DFT results

scandium aluminate (space group R3c) by WC (remark: doubtful: it includes the strain energy of another functional's geometry) => heat of formation -3.32 eV/atom
Ba2CoSi3 (space group Fddd) by PBE => net magnetization 0.00 μ_B/atom
W4Se5Te3 (space group Cm), +0.8% biaxial strain in the (100) plane by PBE+D3(BJ) (remark: doubtful) => CBM effective mass 0.46 m_e
NbW2IrO8 (space group Cmmm) by PBE (remark: doubtful) => electronic DOS in a window of about ±0.4 eV centered on the Fermi energy 0.483 states/eV per atom
HZO (space group Cmmm), -0.8% uniaxial deformation along [001] by GW (G0W0 from PBE) => computed band gap 5.24 eV
CoPt (space group Pm-3m) by PET-OMat-S (machine-learned potential) (remark: doubtful: the cell is unstable against strain in DFT) => C11 90.32 GPa, C12 232.3 GPa, C44 127.9 GPa
AlBP2 (space group P-6m2) by PBE+D3(BJ) (remark: without LO-TO splitting) => ω_max(Γ) 725 cm⁻¹
4H-silicon carbide (space group P63mc), initial symmetry P63mc by WC => cell volume per atom 10.4 A^3/atom; vs lab value: SiC (R3m): volume 10.33 Å³/atom (diffraction)
MoReSe4 (space group P-6m2) by PBE+D3(BJ) => electronic DOS in a window of about ±0.2 eV centered on the Fermi energy 0.561 states/eV per atom
β-gallium(II) sulfide (space group P63/mmc), (0001) plane strained biaxially by +1% by PBE+D3(BJ) => frequency of the lowest Γ-point optical mode (negative values denote imaginary frequencies) 23.34 cm⁻¹
B2 NiZn by PET-OMat-S (machine-learned potential) => heat of formation -0.24 eV/atom
LaCu2InO4 (space group C2/m), (001) plane strained biaxially by +1% by SevenNet-0 (machine-learned potential) => cell volume per atom 16.4 A^3/atom
Hf3S4Se2 (space group P-3m1), +0.75% [0001]/[1-100] shear strain by rev-vdW-DF2 => computed minimum direct band gap 0.939 eV
Zr4Al3C6 (space group P63/mmc), +2.4% shear strain between [0001] and [11-20] by PBEsol => electronic DOS in a window of about ±0.4 eV centered on the Fermi energy 0.097 states/eV per atom, strain energy per atom 3.874 meV atom⁻¹, shear stress component 4.268 GPa
OsSnSe (space group Pmn21) by vdW-DF-cx => G_Hill 83.48 GPa, Hill-averaged Young's modulus 205.9 GPa, νH 0.233, polycrystalline longitudinal sound velocity 4.740 km s⁻¹, transverse elastic wave velocity in the polycrystal 2.796 km s⁻¹
rock-salt ScN (space group Fm-3m), +1.2% uniaxial strain along [110] by PBE => electronic DOS in a window of about ±0.2 eV centered on the Fermi energy 0.020 states/eV per atom, strain energy per atom 1.911 meV atom⁻¹, applied uniaxial stress (σ > 0 for tension) 4.415 GPa